* WC (space group Fm-3m): r2SCAN bulk modulus 385 GPa [lab value: WC (P-6m2): bulk modulus 397 GPa (powder, synchrotron XRD in a diamond anvil cell)]
* RuP4 (space group P-1): r²SCAN+rVV10 volume 16 Å³ per atom
* perovskite FeTiO3 (space group Pnma): r²SCAN+U shear modulus 96 GPa, Young's modulus 251 GPa
* FeReO5 (space group P4/n): r2SCAN net magnetic moment 0.0 μB per atom
* Ni5CuGa2Al2 (space group R-3m): r2SCAN calculated band gap 0.0 eV
* BaPdS3 (space group P63/mmc): HSE06 calculated least direct gap 0.96 eV
* Cs3CuF5 (space group P4/mbm): r2SCAN volume 21 Å³ per atom
* VMo3Ni2B4 (space group Pmm2): r2SCAN net magnetic moment 0.0 μB per atom
* W7Al2 (space group I4/mmm), no spin: r2SCAN density 15.85 g/cm³, cohesive energy 6.89 eV/atom, states at Fermi level 0.80 per eV per atom
* Tm5Al2Si (space group Cmcm): r2SCAN formation energy -0.5 eV per atom
* Tl2HgSiTe4 (space group C222): r²SCAN+rVV10 bulk modulus 32 GPa
* CdMnTe2 (space group I-42d): r²SCAN+rVV10 density 5.38 g/cm³, energy above competing phases 7 meV/atom, cohesive energy 2.98 eV/atom
* MnGeTe3 (space group R-3): r2SCAN anisotropy field in r2SCAN -38.7 T, magnetic hardness κ in r2SCAN 0.00, bound on the energy product in r2SCAN 0 kJ/m³, magnetisation μ0M in r2SCAN 0.33 T
* BaAl4S7 (space group Cmm2): r²SCANh calculated band gap 3.5 eV
* H4S3O6Cl6 (space group C2): r²SCAN+D4 net magnetic moment 0.0 μB per atom
* NiCrSe2 (space group R3m): r2SCAN net magnetic moment 0.6 μB per atom